monoclinic ordered Cu2Hf0.5Zr0.5Se3 (Pm) (uniaxial ε_[010] = +1.6%, ε⊥ = 0) was studied in HSE06+D3(BJ), where its calculated direct band gap equals 1.275 eV.
Within r2SCAN+D3(BJ), orthorhombic C4H6N2Te2Ge (Pmmn) is found to have a calculated direct band gap of 2.953 eV.
tetragonal B7N4P3 (I-4m2) (+1% axial strain in the [100] direction) was studied in HSE06, where its calculated direct band gap equals 1.540 eV, its E(ε) − E(0) equals 1.311 meV/atom and its stress along the uniaxial loading direction (positive for tension) equals 5.491 GPa.
orthorhombic LuTaO4 (lutetium tantalate) (Cmc2_1) (+3% axial strain in the [001] direction) was studied in PBE0, where its calculated direct band gap equals 6.054 eV.
eta-uranium trioxide (shear strain of +3.6% between the [100] and [010] directions) was studied in SOGGA11-X, where its calculated direct band gap equals 6.237 eV. Experiment gives unstrained UO3 (P21) a band gap of 2.17 eV (experimental value quoted from Idriss).
Within HSE06, monoclinic CuCd2InS4 (Cm) is found to have a calculated direct band gap of 1.135 eV and a median energy of optical transitions of 6.393 eV.
monoclinic Zn4SbP3Br4 (Cm) was studied in r2SCAN+rVV10, where its calculated direct band gap equals 0.602 eV.
monoclinic Ge6S2SeTe3 (C2/m) was studied in r2SCAN0 (remark: doubtful), where its calculated direct band gap equals 1.150 eV.
trigonal Sr3PbSn2O9 (P-3m1) (P = 4 GPa) was studied in HSE06, where its calculated direct band gap equals 2.584 eV.
rhombohedral Cd6S5Te (R3) (P = 6 GPa) was studied in HSE06, where its calculated direct band gap equals 2.136 eV.
Within rev-vdW-DF2, C3Te2 (Cmce) is found to have a calculated direct band gap of 0.252 eV.
Within HSE06+D3(BJ), monoclinic C2H3CuClN (P2_1/m) (cell parameters taken from C2H3AuClN) is found to have a calculated direct band gap of 4.469 eV and a median energy of optical transitions of 9.902 eV.
Within HSE06, orthorhombic Li5NBr2 (Immm) is found to have a calculated direct band gap of 3.536 eV.
ScSiSe3 (R-3) (+1.5% biaxial strain in the (0001) plane) was studied in HSE06+D3, where its calculated direct band gap equals 2.226 eV, its E(ε) − E(0) equals 4.040 meV/atom and its mean in-plane normal stress in the tension-positive convention equals 1.752 GPa.
Within HSE06, orthorhombic Ag2AsOF5 (Imm2) is found to have a calculated direct band gap of 3.314 eV and a median energy of optical transitions of 13.06 eV.
Within HSE06, orthorhombic ordered In0.2Ga0.8P0.4As0.6 (Imm2) is found to have a calculated direct band gap of 1.368 eV.
Within GW (G0W0 from HSE06), tetragonal NaYO2 (sodium yttrium oxide) (I4_1/amd) is found to have a calculated direct band gap of 6.934 eV.
Within DD-RSH-CAM, tetragonal LiGaCl4 (lithium tetrachlorogallate) (I-4) (P = 2 GPa) is found to have a calculated direct band gap of 8.225 eV.
Within HISS, orthorhombic C2Cl4N3P (Cmcm) (biaxially strained by -0.75% in the (010) plane) is found to have a calculated direct band gap of 5.485 eV.
Within rMGGAC, tetragonal Cs2CdGeTe4 (I-42m) is found to have a calculated direct band gap of 1.923 eV.
zinc-blende Si0.5Ge0.5 (-2.4% axial strain in the [001] direction) was studied in LDA (remark: doubtful: the gap is so narrow that the bands may be crossed or inverted), where its calculated direct band gap equals 1.665 eV.
Within r2SCAN+D3(BJ), C4Br2F6Te (C2/c) (at 6 GPa) is found to have a calculated direct band gap of 2.353 eV.
Within HSE06, trigonal AsAlNSb (P3m1) is found to have a calculated direct band gap of 0.650 eV.
Within HSE06, rhombohedral ordered Mg0.5Hg0.5S0.25Se0.75 (R3m) (uniaxial ε_[1-100] = +1.5%, ε⊥ = 0) is found to have a calculated direct band gap of 0.888 eV, an E(ε) − E(0) of 1.173 meV/atom and a stress along the uniaxial loading direction (positive for tension) of 1.162 GPa.
orthoenstatite magnesium metasilicate (shear strain of +1.5% between the [010] and [001] directions) was studied in rVV10, where its calculated direct band gap equals 4.701 eV. In experiments on unstrained MgSiO3 (enstatite, Pbca), the band gap is 8.8 eV (300 K, normal-incidence specular reflectance).
orthorhombic HOF (P2_12_12_1) was studied in HSE06+D3, where its calculated direct band gap equals 6.442 eV.
tetragonal Na3NbO8 (I-42m) was studied in GW (G0W0 from PBEsol), where its calculated direct band gap equals 5.568 eV.
Within CAM-B3LYP, monoclinic C4H9N (P2_1/c) (shear strain of +4.5% between the [100] and [010] directions) (remark: doubtful: the cell may not be fully relaxed) is found to have a calculated direct band gap of 8.683 eV.
Within GW (G0W0 from r2SCAN), monoclinic ordered In0.4Al0.6N (C2/m) (biaxially strained by -1% in the (001) plane) is found to have a calculated direct band gap of 3.534 eV.
trigonal Sn3S2Se4 (P3m1) was studied in HSE06+D3(BJ), where its calculated direct band gap equals 1.728 eV.
Within TASK, AlGaNb2O8 (Cm) (+1% uniaxial strain along [001], other dimensions held) is found to have a calculated direct band gap of 4.716 eV.
Within HSE06, monoclinic Na5BiO5 (C2/m) is found to have a calculated direct band gap of 2.614 eV.